(NH4)3Ga2(PO4)3 [#15]
functional: DFT (r2SCAN)
volume: 9.1 Å³/atom

AuF5 [#15]
functional: r2SCAN+rVV10
volume: 13.6 Å³/atom
experimental value: AuF5 (Pnma): volume = 14.22 Å³/atom (diffraction)

rocksalt ScO
functional: DFT (r2SCAN)
volume: 11.0 Å³/atom

Pb2Sb2S5 [Pnma]
functional: r2SCAN+rVV10
volume: 25.1 Å³/atom

Li3Sc3SnGe2 [#189]
functional: DFT (r2SCAN)
volume: 18.2 Å³/atom

Ta2Co3 [#43]
functional: DFT (r2SCAN)
volume: 13.1 Å³/atom

Pt2Cu5Ga [#55]
functional: DFT (r2SCAN)
volume: 12.8 Å³/atom

BaSr2Eu2Cl10 [I4/mmm]
functional: r2SCAN+rVV10
volume: 28.6 Å³/atom

Hg3CrSe2F6 [#164]
functional: r2SCAN+U+rVV10
volume: 18.4 Å³/atom

Ho5Sb3 [P63/mcm]
functional: r2SCAN+rVV10
volume: 26.4 Å³/atom

La4Hf3O12 [#2]
functional: DFT (r2SCAN)
volume: 14.6 Å³/atom

Y5Ir2Zn [#140]
functional: DFT (r2SCAN)
volume: 24.7 Å³/atom

Dy(IO3)3·2H2O [#2]
functional: r2SCAN+rVV10
volume: 12.3 Å³/atom
experimental value: volume = 13.26 Å³/atom (293 K, diffraction)

Na2U3Po6 [#12]
functional: r2SCAN+rVV10
volume: 36.7 Å³/atom

Zr2FeAu [P4/mmm]
functional: DFT (r2SCAN)
volume: 18.4 Å³/atom

AgScSnTe3 [#11]
functional: r2SCAN+rVV10
volume: 27.9 Å³/atom

Zn2Ga8Sn [#65]
functional: DFT (r2SCAN)
volume: 20.1 Å³/atom

K7O2Cl3 [#139]
functional: r2SCAN+rVV10
volume: 27.6 Å³/atom

Ir2ZrAl [#123]
functional: DFT (r2SCAN)
volume: 15.5 Å³/atom

Mg16CrAl12 [R3m]
functional: DFT (r2SCAN)
volume: 19.5 Å³/atom

CuAu2F12 [#15]
functional: DFT (r2SCAN)
volume: 12.8 Å³/atom

Eu3P3N7 [#13]
functional: DFT (r2SCAN)
volume: 13.2 Å³/atom

RbLiPtCl6 [P312]
functional: r2SCAN+rVV10
volume: 27.7 Å³/atom

Li2UTi2Se6 [#12]
functional: DFT (r2SCAN)
volume: 22.3 Å³/atom